{"compound": "Hf1 O6 Pb2 Ti1", "space_group": "Fm-3m", "method": "DFT-PBEsol", "computed minimum direct band gap [eV]": 2.470}
{"compound": "As2 Fe1 Ni1 Rb1", "space_group": "I-4m2", "method": "LAK", "near-Fermi-level density of states (DOS, window half-width ≈ 0.2 eV) [states/eV per atom]": 0.421}
{"compound": "MnO2", "space_group": "Fd-3m", "observed": "MnO2 (P42/mnm): ordered moment 2.34 μB (for Mn)", "method": "DFT-PBE", "remark": "doubtful", "maximum atom-resolved spin moment [Bohr magnetons]": 2.508}
{"compound": "Al1 As2 Ga2 Sb1", "space_group": "P3m1", "system": "+3% biaxial strain in the (10-10) plane, other dimensions held", "method": "DFT-PBEsol", "mean nearest-neighbour (NN) spacing [angstrom]": 2.531, "distance from arsenic to the closest atom in its first coordination shell [angstrom]": 2.501, "maximum distance from As to its first-shell neighbors [angstrom]": 2.556}
{"compound": "Cd1 Pb1 Se1 Te1", "space_group": "R3m", "system": "+3% uniaxial strain along [11-20]", "method": "DFT-r2SCAN", "avg. transverse strain ε_T [%]": -0.975}
{"compound": "As6 Ga5 In1", "space_group": "P3m1", "method": "rSCAN", "mean atomic volume [A^3/atom]": 23.8}
{"compound": "ordered Mg₀.₅Hg₀.₅Se", "space_group": "R3m", "system": "+1.6% biaxial strain in the (0001) plane", "method": "MACE-MPA-0 (machine-learned potential)", "lowest Γ-point phonon frequency excluding acoustic modes (imaginary reported as negative) [1/cm]": 38.10}
{"compound": "ordered Ga₀.₅Al₀.₅P", "space_group": "R3m", "system": "on the lattice of GaAlAs2", "method": "PET-MAD-S 1.6+D3(BJ) (machine-learned potential)", "remark": "without LO-TO splitting", "highest phonon wavenumber at q = 0 (without LO–TO splitting) [1/cm]": 384}
{"compound": "NbN", "space_group": "Fm-3m", "observed": "Poisson's ratio 0.26 (sound velocity), Debye temperature 363 K (calorimetric, heat capacity); NbN (hexagonal epsilon-NbN, P63/mmc): longitudinal speed of sound 8.77 km/s (ceramic, 300 K, ultrasonic interferometry), transverse speed of sound 4.91 km/s (ceramic, 300 K, ultrasonic interferometry)", "method": "DFT-r2SCAN", "Poisson's ratio (Voigt–Reuss–Hill average)": 0.330, "isotropic aggregate V_P [km/s]": 7.704, "isotropic aggregate V_S [km/s]": 3.883, "Debye characteristic temperature from elastic data [K]": 587.7}
{"compound": "alpha-trilithium nitride", "system": "+1% biaxial strain in the (0001) plane", "method": "MACE-MPA-0 (machine-learned potential)", "elastic strain energy [meV/atom]": 1.116, "average in-plane normal stress (+ tensile, − compressive) [GPa]": 1.581}
{"compound": "HfSe₂ (hafnium(IV) selenide)", "system": "2D sheet", "method": "RPBE", "conduction band minimum below the vacuum level [eV]": 4.92}
{"compound": "PbSe", "system": "sheet", "method": "DFT-PBE", "remark": "without LO-TO splitting", "highest phonon wavenumber at q = 0 (without LO–TO splitting) [1/cm]": 187}
{"compound": "Ag1 Cu3 Ni2 Sn2", "space_group": "Amm2", "system": "+3% biaxial strain in the (010) plane", "method": "PET-MAD-S 1.6 (machine-learned potential)", "elastic strain energy [meV/atom]": 11.73, "average in-plane normal stress (+ tensile, − compressive) [GPa]": 4.472}
{"compound": "Cd1 O6 Zn5", "space_group": "P31m", "method": "DFT-PBE", "formation energy [eV per atom]": -1.36}
{"compound": "BiSeCl (bismuth selenide chloride)", "space_group": "Pnma", "system": "+3.38% shear strain between [010] and [001]", "method": "GLLB-SC", "computed minimum direct band gap [eV]": 2.967}
{"compound": "K2NaAlF6", "space_group": "Fm-3m", "system": "+3% biaxial strain in the (110) plane", "method": "revPBE+D3(BJ)", "elastic strain energy [meV/atom]": 6.751, "average in-plane normal stress (+ tensile, − compressive) [GPa]": 2.468}
{"compound": "RuSi (ruthenium monosilicide)", "space_group": "P2₁3", "system": "on the lattice of CoSi", "method": "DFT-PBE", "lowest Γ-point phonon frequency excluding acoustic modes (imaginary reported as negative) [1/cm]": 204.4}
{"compound": "Mo1 Nb1 S4", "space_group": "P-6m2", "system": "+0.75% uniaxial strain along [11-20]", "method": "GFN1-xTB (tight binding)", "mean atomic volume [A^3/atom]": 17.1}
{"compound": "In3GaSe3S", "space_group": "P3m1", "method": "DFT (LDA)", "computed minimum direct band gap [eV]": 0.198}
{"compound": "W3CP2", "space_group": "R32", "method": "PET-OMat-S (machine-learned potential)", "elastic modulus C44 [GPa]": 177.8}
{"compound": "Rh1 Y2 Zn1", "space_group": "P4/mmm", "system": "+3% biaxial strain in the (001) plane", "method": "MACE-MPA-0 (machine-learned potential)", "lowest Γ-point phonon frequency excluding acoustic modes (imaginary reported as negative) [1/cm]": 65.36}
{"compound": "Mo1 O4 Sn1", "space_group": "Cmmm", "method": "DFT-PBE", "formation energy [eV per atom]": -1.67}
{"compound": "Hf1 O6 Ru1 Sr2", "space_group": "I4/m", "system": "+1% biaxial strain in the (100) plane", "method": "SevenNet-0 (machine-learned potential)", "elastic strain energy [meV/atom]": 2.069, "average in-plane normal stress (+ tensile, − compressive) [GPa]": 2.487}
{"compound": "P1 Pb2 S6 Y1", "space_group": "Fm-3m", "method": "DFT-PBEsol", "mean atomic volume [A^3/atom]": 21.7}
{"compound": "Sc2 Si1 Zn1", "space_group": "P4/mmm", "system": "at 3 GPa", "method": "DFT-PBEsol", "mean atomic volume [A^3/atom]": 17.0}
{"compound": "MoCrSe6", "space_group": "Pm", "method": "PBE+D3(BJ)", "mean atomic volume [A^3/atom]": 26.5}
{"compound": "Mg4 O8 Si1 Zr1", "space_group": "C2/m", "method": "MACE-MPA-0 (machine-learned potential)", "compression modulus [GPa]": 143}
{"compound": "ordered Hf₀.₅Ti₀.₅O₂", "space_group": "C2/m", "system": "-2.4% biaxial strain in the (001) plane", "method": "DFT-PBEsol", "mean atomic volume [A^3/atom]": 12.3}
{"compound": "BaSrZr2O6", "space_group": "Pmm2", "method": "MACE-MPA-0 (machine-learned potential)", "formation energy [eV per atom]": -3.37}
{"compound": "C1 La1 Mn4", "space_group": "Amm2", "method": "DFT-PBE", "mean atomic volume [A^3/atom]": 14.0}
{"compound": "Sn4SSe2Te", "space_group": "Pmmm", "method": "DFT (LDA)", "remark": "without LO-TO splitting", "highest phonon wavenumber at q = 0 (without LO–TO splitting) [1/cm]": 169}
{"compound": "1T-tantalum(IV) selenide", "system": "-2.25% biaxial strain in the (0001) plane", "observed": "unstrained TaSe2 (P63/mmc): volume 21.58 Å³/atom (diffraction)", "method": "PBE+D3(BJ)", "mean atomic volume [A^3/atom]": 20.3}